Q: What does vdW-DF2 give for rhombohedral LaAlO<sub>3</sub> (+4.5% shear strain between [0001] and [11-20])?
A: The computed minimum vertical band gap is 3.717 eV.
As measured, unstrained LaAlO3 (perovskite, R-3c) has a band gap of 5.6 eV.

Q: What does GGA-PBEsol give for La3Ru2Sn3 (C2/m)?
A: The Debye temperature from elastic wave velocities is 240.1 K.

Task: estimate the vdW-DF result for Sr<sub>2</sub>CaTl<sub>2</sub>As<sub>4</sub> (C2/m, #12).
Answer: computed E<sub>g</sub> 0.00 eV

Task: estimate the r²SCAN result for La<sub>3</sub>Y<sub>2</sub>LuO<sub>9</sub> (P3m1, #156) (-2.25% biaxial strain in the (10-10) plane).
Answer: strain energy 4.875 meV per atom and mean biaxial stress (tension positive) -2.355 GPa

Task: estimate the GW (G0W0@r2SCAN) result for ZnBr2 (I-42d).
Answer: computed minimum vertical band gap 5.678 eV

Task: estimate the WC result for MgCdCu<sub>3</sub>Sn (P6<sub>3</sub>mc, #186) (on the lattice of MgCdCu3Ga).
Answer: computed E<sub>g</sub> 0.00 eV

Task: estimate the MACE-MPA-0+D3(BJ) (machine-learned potential) result for C<sub>4</sub>H<sub>10</sub>NO<sub>5</sub>Re (Pca2<sub>1</sub>, #29).
Answer: V/N 9.8 Å^3/atom
Measurements on it find a volume of 9.40 Å³/atom (100 K, diffraction).

Q: What does HSE06 give for Cu2HgGeTe4 (C2)?
A: The computed E<sub>g</sub> is 0.37 eV.